Within r²SCAN+rVV10, Bi2MnTe4 (R-3m) is found to have an elongation of the Wulff shape of 1, an equilibrium crystal shape (ECS) flatness of 2.95, a Wulff area ratio A_{hkl}/A_total for the dominant form of 56 %, an area-weighted mean surface energy from the Wulff construction of 0.30 J/m2, an energy of formation of a 5 nm nanocrystal of -0.248 eV per atom and an equilibrium crystal shape (ECS) sphericity Ψ of 0.76. In3AlN4 (Cm, monoclinic) was studied in hybrid DFT (HSE06), where its calculated E_gap equals 1.41 eV. Within r²SCAN+rVV10, the (104) facet of CaTi2Ir2 (I4/mmm, tetragonal) is found to have a surface energy γ of 1.87 J/m2. stannite Ag2CdGeSe4 (I-42m, tetragonal) was studied in hybrid DFT (HSE06), where its magnetic moment per atom equals 0.00 μ_B/atom. Within DFT (r2SCAN), the (110) facet of Fe4Co (I4/m, tetragonal) is found to have a vacuum work function of 4.00 eV. Cd5Se4S (I-4m2, tetragonal) was studied in DFT (r2SCAN), where its shear modulus G equals 16 GPa and its tensile modulus equals 43 GPa. MoAs4 (C2/c, monoclinic) was studied in DFT (r2SCAN), where its average volume per atom equals 19.8 Å3/atom. 2H-niobium diselenide was studied in r²SCAN+rVV10, where its average volume per atom equals 22.3 Å3/atom. As measured, NbSe2 (P63/mmc) has a volume of 21.44 Å³/atom (diffraction).